Calculated properties

Formula, Symmetry, System, lab value, Theory, Remark, Result
wurtzite CdSe, P63mc, "neutral Se vacancy, 36-atom cell", "undoped CdSe (α, P63mc): band gap 1.74 eV (298 K)", PBE0@PBE, -, theoretical widest gap in the density of states around EF 2.791 eV; theoretical ε(lowest unoccupied) − ε(highest occupied) 2.791 eV
Ta3PtS8, -, freestanding sheet, -, PET-OMAD-S (machine-learned potential), -, formation energy per atom -0.84 eV atom⁻¹
CdI2-type FeI2, -, "freestanding sheet, 2 ML", -, LDA (VWN), not the ground state, average DOS within approximately ±0.2 eV of the Fermi level 1.270 states/eV per atom; spin polarization P close to the Fermi level -97.58 %; largest atomic spin magnetic moment 3.394 μ_B
Y2HfSiO7, Cm, -, -, PBEsol, -, theoretical lowest direct band-gap energy E_dir 4.752 eV
Al, -, "(111) facet, 4.7 Å slab", Al (Fm-3m): mean surface energy 1.14 J/m² (in ultra high vacuum or helium), EAM (force field), -, surface energy per unit area 0.89 J/m2
antifluorite K2Se, Fm-3m, -, -, PBEsol, -, bulk modulus B 18 GPa
PdTaNbSe6, Cm, "freestanding sheet, 2 ML", -, PBE+D3(BJ), -, cleavage energy 0.56 J/m2
NaVO2, C2/m, "neutral vacancy on the sodium sublattice, +1.5% biaxial strain in the (001) plane (hexagonal {0001}), 36-atom supercell", -, WC, not the ground state, theoretical ε(lowest unoccupied) − ε(highest occupied) 0.000 eV
3R-WS2, R3m, "freestanding sheet, 2 ML", "WS2 (R3m): ionisation energy 5.74 eV (film, 1 layer)", HSE06@PBE, doubtful, ionization energy 5.41 eV
MgHgS2, R3m, -, -, B3LYP, -, theoretical widest gap in the density of states around EF 2.137 eV; theoretical ε(lowest unoccupied) − ε(highest occupied) 2.137 eV
Ta2VC3, C2/c, "(010) facet, 4.6 Å slab", -, PBEsol, -, work function 4.30 eV
WMoTe4, Pm, -, -, r²SCAN, -, average DOS within approximately ±0.4 eV of the Fermi level 0.268 states/eV per atom
AlB2-type NbB2, P6/mmm, "(11-20) facet, 6.2 Å slab", -, WC, doubtful, average DOS within approximately ±0.2 eV of the Fermi level 0.213 states/eV per atom
MnFePtCo, P4mm, "(110) facet, 4.0 Å slab", -, PBEsol, -, average nearest-neighbor distance 2.422 Å; geometric slab thickness excluding atomic radii 2.088 Å; min. internuclear distance 2.300 Å
cubic RbBH4, F-43m, "(001) facet, 17.4 Å slab", -, PBE+D3, doubtful: it includes the strain energy of another functional's geometry, surface energy per unit area 0.17 J/m2
TaSiC2, R3m, "(11-20) facet, 9.6 Å slab", -, PBEsol, -, surface energy per unit area 2.06 J/m2